DFT results

With PBEsol, we obtain for a neutral ruthenium-site vacancy (V<sub>Ru</sub>) (next to 8 Al, 3 Cu and 3 Ru) in RuCuAl<sub>2</sub> (space group Amm2) (cell size N<sub>atoms</sub> = 24) a DOS within ~0.4 eV of E<sub>F</sub> of 0.353 states/eV per atom. Calculations on a (111)-oriented surface of YPb<sub>3</sub> (space group Pm-3m) (14.1 Å thin film) with r2SCAN yield a work function Φ of 3.72 eV. With PBE, we obtain for a (101)-oriented surface of CuAu-type NiPt (17.4 Å thin film) a calculated VBM–CBM gap of 0.00 eV. As measured, bulk Pt0.5Ni0.5 (alloy, disordered fcc, Fm-3m) has a band gap of 0 eV (a metal, no gap). Calculations on a two-dimensional crystal of α-germanium(II) selenide (thickness of 2 layers) with LDA yield an E<sub>vac</sub> − E<sub>CBM</sub> of 3.80 eV. Experimentally, GeSe (Pnma) has an electron affinity of 4.27 eV (ionisation energy less the band gap). With MACE-MPA-0 (machine-learned potential), we obtain for MoGeSi (space group Pnma) an enthalpy of formation of -0.22 eV/atom. With PBE, we obtain for the (010) surface of FeNiB2 (space group Amm2) (4.4 Å film) a DOS within ~0.2 eV of E<sub>F</sub> of 0.762 states/eV per atom, a spin polarization ratio near the Fermi energy of -23.11 % and a maximum local spin moment of 2.129 Bohr magnetons. With PBE, we obtain for the (100) surface of BiAs (space group C2/m) (14.4 Å film) (remark: doubtful: it includes the strain energy of another functional's geometry) a surface energy per unit area of 0.12 J/m^2. With GFN1-xTB (tight binding), we obtain for substitutional gallium on the germanium site (Ga<sub>Ge</sub>) (next to 2 Ge and 2 Si) in Ge<sub>2</sub>Si<sub>4</sub>C (space group Cm) (dopant: Ga, 12.5%) a DOS within ~0.4 eV of E<sub>F</sub> of 0.143 states/eV per atom. With PBE+D4, we obtain for a (010)-oriented surface of CdHg<sub>2</sub>ZnS<sub>4</sub> (space group Cm) (6.2 Å thin film) an ionisation energy of 5.82 eV. Calculations on MoSSe (space group P63mc) with HSE06@PBE yield a calculated VBM–CBM gap of 1.12 eV. In experiments on MoSSe (P3m1), the optical gap is 1.68 eV (film, 1 layer, photoluminescence). Calculations on AgPb<sub>3</sub> (space group Fm-3m) with LDA (remark: doubtful: the cell and its end members may not have kept one structure) yield a mixing enthalpy (reference states: Pb and Ag, both in space group Im-3m) of 153.7 meV per atom. With GFN1-xTB (tight binding), we obtain for substitutional antimony on the tin site (Sb<sub>Sn</sub>) in SnGe<sub>5</sub>Si<sub>2</sub> (space group P3m1) (1 out of 4) a DOS within ~0.4 eV of E<sub>F</sub> of 0.204 states/eV per atom. With HSE06@PBE, we obtain for a (010)-oriented surface of Al<sub>2</sub>AsP (space group Pmc2<sub>1</sub>) (6.8 Å thin film) a calculated lowest direct bandgap of 2.349 eV. Calculations on sodium nitrite (space group Imm2) with revTPSS (remark: doubtful: it includes the strain energy of another functional's geometry) yield an enthalpy of formation of -0.83 eV/atom. Experimentally, it has a formation enthalpy of -358.65 kJ/mol, or -0.92929 eV/atom (298 K). With PBEsol, we obtain for a (100)-oriented surface of monoclinic cobalt monogermanide (17.1 Å thin film) a DOS within ~0.2 eV of E<sub>F</sub> of 0.667 states/eV per atom. With PBEsol, we obtain for the (11-20) surface of AuAg (space group R-3m) (8.8 Å film) a work function Φ of 4.63 eV. With r2SCAN, we obtain for a sheet of WMoS2Se2 (space group Cm) (2 layers) a harmonic mean of the directional hole effective masses of 1.058 m₀. With rev-vdW-DF2, we obtain for ZnTi<sub>4</sub>As<sub>4</sub>Se (space group I4/mmm) a DOS within ~0.2 eV of E<sub>F</sub> of 0.797 states/eV per atom. With HSE06, we obtain for a two-dimensional crystal of Al<sub>2</sub>TeSe a calculated largest gap near E<sub>F</sub> of 2.380 eV and a calculated energy gap between occupied and unoccupied states of 2.380 eV. With BLYP, we obtain for Li2CuVS4 (space group P-42m) an atomic volume of 25.6 Å³ per atom. Calculations on N substituting for O (next to 3 In and 1 Zn) in InGaZnO4 (space group R3m) (1 in 16) with PBE yield a total spin magnetic moment of the cell of 1 Bohr magnetons and a maximum local spin moment of 0.427 Bohr magnetons. With r2SCAN, we obtain for a neutral O interstitial in TiBr3 (space group R-3) (32-atom cell, Ti-rich) (remark: doubtful: it includes the strain energy of another functional's geometry) a defect formation enthalpy ΔH<sub>f</sub> of -2.08 eV. Calculations on neutral antisite aluminum on the arsenic sublattice (Al<sub>As</sub>) in CuAu-ordered InAlAs<sub>2</sub> (space group P-4m2) (cell size N<sub>atoms</sub> = 32) with PBEsol yield a mean outward NN displacement Δr around the defect of 0.033 angstrom and a maximum host-atom displacement of 0.216 angstrom. Calculations on a (001) slab of dicalcium cuprate (approximately 12 Å thick, with Mg on the outermost Ca sites) with PBEsol (remark: doubtful) yield a DOS within ~0.2 eV of E<sub>F</sub> of 0.110 states/eV per atom.